Calculated properties

orthorhombic AuK2Sb (space group Cmcm), substitutional Se on the Sb site (Se_Sb), 1 in 8 by HSE06 => theoretical widest gap in the density of states around E_F 1.013 eV, theoretical E_gap (HOMO-LUMO) 0.000 eV
trigonal BaO6OsTe (space group P312), neutral Li interstitial (Li_i), 27-atom cell by HSE06 => theoretical widest gap in the density of states around E_F 1.161 eV, theoretical E_gap (HOMO-LUMO) 0.000 eV, net spin magnetic moment per cell 5 μ_B, largest atomic spin magnetic moment 1.402 μ_B
tetragonal germanium diselenide (GeSe2) (space group I-42d) by TASK => theoretical widest gap in the density of states around E_F 2.609 eV, theoretical E_gap (HOMO-LUMO) 2.609 eV; vs experiment: GeSe2 (amorphous): optical gap 2.25 eV
2H-tungsten disulphide (space group P6_3/mmc) by HSE06+D3(BJ) => theoretical widest gap in the density of states around E_F 1.312 eV, theoretical E_gap (HOMO-LUMO) 1.312 eV; vs experiment: band gap 1.4 eV (2H, bulk, indirect)
In3Al3P5As (space group Pmm2), neutral As-on-P antisite (site 4 of 5), 24-atom cell by HSE06 => theoretical widest gap in the density of states around E_F 1.956 eV, theoretical E_gap (HOMO-LUMO) 1.956 eV
tetragonal MnNa2Se4Sn (space group P-4), neutral Na-on-Mn antisite (Na_Mn), 32-atom cell by rMS-RPBEl => theoretical widest gap in the density of states around E_F 0.914 eV, theoretical E_gap (HOMO-LUMO) 0.317 eV
rhombohedral NiPtSi2Ti2 (space group R3m), substitutional Y on the Ti site (Y_Ti) (10-fold site), 1 in 8 by HSE06 => theoretical widest gap in the density of states around E_F 1.190 eV, theoretical E_gap (HOMO-LUMO) 0.000 eV
orthorhombic CrMgS4Sc (space group Imma) by HISS => theoretical widest gap in the density of states around E_F 2.758 eV, theoretical E_gap (HOMO-LUMO) 2.758 eV, largest atomic spin magnetic moment 3.008 μ_B
LuBi2O4I (space group P4/mmm), Cd substituting for Lu, 1 in 4 by HSE06 => theoretical widest gap in the density of states around E_F 2.346 eV, theoretical E_gap (HOMO-LUMO) 0.000 eV
monoclinic yttrium pentaphosphide (YP5) (space group P2_1/m), substitutional Sr on the Y site (Sr_Y), 1 in 6 by HSE06 => theoretical widest gap in the density of states around E_F 0.443 eV, theoretical E_gap (HOMO-LUMO) 0.000 eV
β-CCuNS (space group R3m) by TASK => theoretical widest gap in the density of states around E_F 2.984 eV, theoretical E_gap (HOMO-LUMO) 2.984 eV; vs experiment: band gap 3.6 eV (beta, hexagonal (rhombohedral), powder, UV-visible absorption)
niobium trisulfide-I (space group P-1) by r2SCAN+rVV10 => theoretical widest gap in the density of states around E_F 0.468 eV, theoretical E_gap (HOMO-LUMO) 0.468 eV; vs experiment: band gap 1.0 eV (photoconduction edge)
monoclinic B4Mg11N12Sc (space group Cm), far pair by HSE06 => theoretical widest gap in the density of states around E_F 1.604 eV, theoretical E_gap (HOMO-LUMO) 1.604 eV
SnS2 (space group I41/amd), Na substituting for Sn, 1 in 8 by DD-r2SCANH (remark: doubtful: the run may have ended in a false, metastable or unconverged electronic or spin state) => theoretical widest gap in the density of states around E_F 1.396 eV, theoretical E_gap (HOMO-LUMO) 0.000 eV, net spin magnetic moment per cell 0.000 μ_B, largest atomic spin magnetic moment 0.000 μ_B; vs experiment: undoped SnS2 (CdI2 type, berndtite, P-3m1): band gap 2.2 eV
R-phase BFO, substitutional Li on the Bi site (Li_Bi), 1 in 8 by mBEEF => theoretical widest gap in the density of states around E_F 0.741 eV, theoretical E_gap (HOMO-LUMO) 0.741 eV
monoclinic barium acetylide (BaC2) (space group C2/c) by LDA => theoretical widest gap in the density of states around E_F 1.821 eV, theoretical E_gap (HOMO-LUMO) 1.821 eV